Simulation summary

Calculations on Mg₂SiTe₄ (I4̄) with G0W0 with spin-orbit coupling yield a calculated band gap of 2.46 eV.

Calculations on CsNaHfO₃ (I4mm) with HSE06 yield a calculated band gap of 5.09 eV.

In experiments on BiSBr (Pnma), the band gap is 1.95 eV (experimental value quoted from Springer Materials). Calculations on bismuth thiobromide (P3m1) with HSE06 yield a calculated band gap of 2.31 eV.

With r2SCAN, we obtain for Li₃ZnSi (R3m) a calculated band gap of 0.00 eV.

Calculations on Li₁₅Mg₆Cu₁₅Sb₄ (P3̄m1) with r2SCAN yield a calculated band gap of 0.00 eV.

In the lab, Sr5Ta4O15 (P-3m1) shows a band gap of 4.75 eV (powder). With HSE06, we obtain for Sr5Ta4O15 (P-3c1) a calculated band gap of 4.93 eV.

Calculations on MgSb2Te4 (R-3m) with HSE06 yield a calculated band gap of 0.94 eV.

With HSE06, we obtain for Rb2BaBiH (P4/mmm) a calculated band gap of 1.03 eV.